Calculated properties

1. AlIn2P2As (space group Cm): DFT-PBE hole conductivity effective mass (directional harmonic mean) 0.144 mₑ, enthalpy of mixing ΔH_mix from the Cm end members In3P2As and Al3P2As 15.90 meV per atom
2. PdNiGe2 (space group Pmn21), (100) surface, 14.3 Å film: optB88-vdW DOS within ~0.2 eV of EF 0.421 states/eV per atom
3. wurtzite SiGe (space group P63mc): DFT-PBE volume 21.9 A^3/atom
4. TaNb (space group P4/nmm): DFT-PBE DOS within ~0.4 eV of EF 1.363 states/eV per atom
5. Mg3Zn2O5 (space group Immm), (001) surface plane, 22.5 Å thick film: DFT-PBEsol calculated VBM–CBM gap 1.39 eV
6. PtNi3Si4 (space group Amm2), neutral Ni vacancy (11-fold site), 32-atom cell: DFT-PBEsol DOS within ~0.4 eV of EF 0.294 states/eV per atom
7. KO3Br (space group R3m), neutral O vacancy (V_O), 45-atom cell, μi = μi(pure element): DFT-PBE defect formation energy 0.78 eV
8. GaAlSb2 (space group Cm): PET-OMAD-S (machine-learned potential) shear sound speed (polycrystalline) 2.378 km/s, Debye temperature from elastic constants 256.6 K
9. LiFeSSe (space group P3m1): DFT-PBEsol calculated VBM–CBM gap 0.00 eV
10. Mg2WMoO8 (space group C2): DFT-PBE volume 13.2 A^3/atom
11. ZrVF6 (space group I4/mmm), Mo substituting for V, 1 in 4: DFT-PBEsol total magnetic moment per cell 1 μB, highest spin magnetic moment among all atomic sites 2.087 μB
12. Hg2Zn8SeS5Te4 (space group R3m): DFT-PBEsol (remark: doubtful) ΔHf -0.41 eV atom⁻¹
13. lanthanum lutetium oxide (space group P21/m): RPBE (remark: doubtful: it includes the strain energy of another functional's geometry) ΔHf -3.29 eV atom⁻¹
14. tetragonal PTO (space group P4mm): DFT-PBEsol volume 12.6 A^3/atom [expt.: volume 12.63 Å³/atom (diffraction)]
15. GaAlAs2 (space group Cm), (010) surface plane, 4.0 Å thick film: PET-MAD-S 1.6+D3(BJ) (machine-learned potential) surface energy per unit area 0.73 J m-2
16. pyrite-type silicon diphosphide, neutral P vacancy (V_P), 24-atom simulation cell: DFT (r2SCAN) DOS within ~0.4 eV of EF 0.184 states/eV per atom
17. MoNbO4 (space group P-421m): DFT-PBE DOS within ~0.4 eV of EF 0.417 states/eV per atom
18. Li7Sn2 (space group Cmmm): PET-MAD-S 1.6 (machine-learned potential) volume 17.7 A^3/atom [expt.: volume 17.84 Å³/atom (diffraction)]
19. ScHf2ZrN (space group Cmcm): DFT-PBEsol volume 18.1 A^3/atom
20. In4TeSe2S (space group P3m1), neutral In vacancy (V_In) (site 2 of 4), 32-atom cell, μi = μi(pure element): vdW-DF2 (remark: doubtful: it includes the strain energy of another functional's geometry) defect formation energy 2.21 eV
21. Ta2NbC3 (space group Immm), (010) surface plane, 6.7 Å thick film: DFT (LDA) DOS within ~0.2 eV of EF 0.397 states/eV per atom
22. NbVGa6 (space group C2/m), neutral Ga vacancy (Vac_Ga) (next to 8 Ga, 2 Nb and 2 V), 24-atom cell, μi = μi(pure element): DFT-PBEsol defect formation energy 1.32 eV
23. WMoAl10 (space group P312), Cd incorporated on the Al sublattice (Cd_Al) (site 2 of 5), 1/30 substitution: DFT (r2SCAN) unit cell dimension a 4.898 angstrom, c lattice constant 8.831 angstrom, ⟨d⟩ from the doped site to its 12 NNs 2.830 angstrom, ΔV_atom/V_atom 1.323 %
24. Sc3In2GaN6 (space group C2/m), (100) surface plane, 9.7 Å thick film: DFT-PBE work function 4.24 eV
25. Zn2SSe (space group P3m1), neutral S vacancy (V_S) (site 2 of 3), 36-atom cell, μi = μi(pure element): PET-OMat-S (machine-learned potential) defect formation energy 3.49 eV
26. HfZr2NbTi4Si8 (space group Pmm2): DFT-PBE DOS within ~0.4 eV of EF 0.576 states/eV per atom
27. Hg2AlIn3Te8 (space group C2): MACE-MPA-0+D3(BJ) (machine-learned potential) volume 34.3 A^3/atom
28. CoPdNiSi6 (space group Imm2): DFT (r2SCAN) unit cell dimension a 3.827 angstrom, cell parameter along the b axis 5.585 angstrom, c lattice constant 11.49 angstrom, ρ 5.309 g/cc, ⟨dNN⟩ 2.326 angstrom, shortest nearest-neighbor distance 2.298 angstrom
29. NbWS2Se2 (space group P3m1), P incorporated on the S sublattice (P_S) (next to 3 Nb), 1/8 substitution: GFN1-xTB (tight binding) (remark: doubtful: it relaxed to a cell whose proportions differ from the given one's by over 8%) DOS within ~0.4 eV of EF 0.386 states/eV per atom
30. B3 aluminum phosphide, (110) surface plane, 17.4 Å thick film: PBE+D3(BJ) ionisation energy 5.72 eV
31. MnSnGe (space group P4/nmm), (100) surface plane, 6.5 Å thick film: DFT-PBE (remark: not the ground state) ⟨dNN⟩ 2.574 angstrom, height difference between the highest and lowest nuclei in the film 4.831 angstrom, shortest nearest-neighbor distance 2.414 angstrom
32. PtFe, (110) film, about 8 Å thick, with Mn for the outermost Fe: DFT (LDA) net magnetization 1.84 μB/atom